Within PET-OMat-S (machine-learned potential), WMo2Ru2 in I4mm is found to have a V/N of 15 A^3/atom.
Within PET-MAD-S 1.6 (machine-learned potential), CuAg₂NbS₃Te in Cm (Cm atomic arrangement with 67% mixed pairs) is found to have a V/N of 27 A^3/atom.
BaCa₂Sn in Cmcm was studied in GGA-PBEsol, where its V/N equals 38 A^3/atom.
Mn₄Cu₃Al in Immm was studied in GGA-PBEsol, where its V/N equals 11 A^3/atom.
Within r2SCAN meta-GGA, LiCd₂InSe₄ in I-42m (-1.5% (001) biaxial strain) is found to have a V/N of 27 A^3/atom.
In₅N₂As₃ in R3m was studied in PET-OMat-S (machine-learned potential), where its V/N equals 24 A^3/atom.
Ba₂ScAuS₆ in Fm-3m was studied in GGA-PBEsol, where its V/N equals 23 A^3/atom.
CuHf in Pm-3m was studied in r2SCAN meta-GGA, where its V/N equals 17 A^3/atom.
As measured, unstrained C5H13N3O3 (P-1) has a volume of 9.02 Å³/atom (120 K, diffraction). Within r2SCAN+rVV10, C₅H₁₃N₃O₃ in P-1 (-1% (001) biaxial strain) is found to have a V/N of 8 A^3/atom.
Within HSE06 hybrid DFT, NaAcPb2S4 in Cccm is found to have a V/N of 27 A^3/atom.
Within DFT-LDA, SrPbMgH₆ in P3m1 is found to have a V/N of 11 A^3/atom.
Within HSEsol, Nb₅Pd₂ in I4/mmm is found to have a V/N of 17 A^3/atom.
Within HSE06 hybrid DFT, TiW₂NiSi₄ in Pm (-1.2% strain applied along the [010] axis) is found to have a V/N of 14 A^3/atom.
Within r2SCAN meta-GGA, Mg₂Hg₂ZnTe₅ in I-4m2 (+1% (001) biaxial strain) is found to have a V/N of 34 A^3/atom.
Cr₆IrRh in Pm-3 (-2% (001) biaxial strain) was studied in r2SCAN meta-GGA, where its V/N equals 12 A^3/atom.
pyrochlore La₂Sn₂O₇ (+1.5% strain applied along the [110] axis) was studied in PET-OMAD-S (machine-learned potential), where its V/N equals 14 A^3/atom.